Calculated properties

DFT (PBEsol) run on α-Nb2C [Pnma] finished: lattice constant a = 10.875 Å, lattice constant b = 3.073 Å
optB88-vdW run on Heusler Ni2NbGa [Fm-3m] finished: lattice constant a = 5.985 Å; vs experimental value: a = 5.958 Å (Cu2MnAl type)
hybrid DFT (HSE06) run on γ-InSe [R3m] finished: lattice constant a = 4.040 Å, lattice constant c = 27.498 Å; vs experimental value: a = 4, c = 24.946 Å (γ-3R, single crystal)
optB86b-vdW run on monoclinic Rb2CO3 [P2_1/c] finished: energy of formation = -1.88 eV/atom; vs experimental value: formation enthalpy = -1136 kJ/mol (298 K)
RPBE run on orthorhombic Ba2SmInSe5 (barium samarium indium selenide) [Cmc2_1] finished: volume = 32.9 Å³/atom; vs experimental value: volume = 29.67 Å³/atom (153 K, diffraction)
r²SCANh run on orthorhombic LaFeO3 [Pnma] finished: spin moment of Fe = 3.92 μB; vs experimental value: ordered moment = 4.4 μB (orthorhombic perovskite, for Fe, neutron diffraction)
MS2 run on rock-salt CrN [Fm-3m] finished: lattice constant a = 4.133 Å; vs experimental value: a = 4.14 Å (X-ray diffraction)
BEEF-vdW run on Na3Li(SO4)2·6H2O [R3c] finished: volume = 10.2 Å³/atom
BLYP run on NaCl-type GdAs finished: spin moment of Gd = 6.91 μB
revPBE run on Fe2VSn [Fm-3m] (remark: in its own antiferromagnetic order) finished: net moment = 0.00 μB/atom
r²SCAN+D3 run on tetragonal UAs2 (uranium arsenide) [P4/nmm] finished: lattice constant a = 3.965 Å, lattice constant c = 8.183 Å; vs experimental value: a = 3.954, c = 8.116 Å (diffraction)
revTPSS, Reuss's bound, as under hydrostatic pressure run on BIBO (BiB3O6) finished: bulk modulus = 24 GPa; vs experimental value: bulk modulus = 38 GPa (high-pressure powder XRD)